HSE06 gives monoclinic In3AlGa2P5Bi (space group Cm) a volume per atom of 24.7 Å³/atom.

HSE06 gives orthorhombic La2Ir2Ag intermetallic (space group Immm) (remark: doubtful: it includes the strain energy of another functional's geometry) an enthalpy of formation of -0.59 eV per atom.

HSE12 predicts that tetragonal Ag2AuTlTiSe4 (space group P-42m) has a theoretical band-gap energy of 2.10 eV.

MACE-MPA-0 (machine-learned potential) gives monoclinic mercury molybdenum oxide HgMoO4 (space group C2/c) a volume per atom of 15.0 Å³/atom. Measurements on it find a volume of 13.58 Å³/atom (diffraction).

GW (G0W0 from HSE06) predicts that monoclinic bismuth niobium oxide BiNbO4 (space group P2/c) (in the unit cell of InNbO4) has a theoretical minimum vertical band gap of 3.467 eV. In the lab, unstrained BiNbO4 (P-1) shows a band gap of 3.36 eV (powder, diffuse reflectance).

OFR2 predicts that Mg2CdZnSe3S (space group Amm2) has an enthalpy of formation of -1.04 eV per atom.

r2SCAN predicts that monoclinic Cs2Sn2BrCl5 (space group Cm) (remark: without LO-TO splitting) has a highest phonon wavenumber at q = 0 (without LO–TO splitting) of 273 cm^-1.

PET-MAD-S 1.6 (machine-learned potential) predicts that monoclinic LiC2S2 (space group C2/m) has a volume per atom of 18.4 Å³/atom.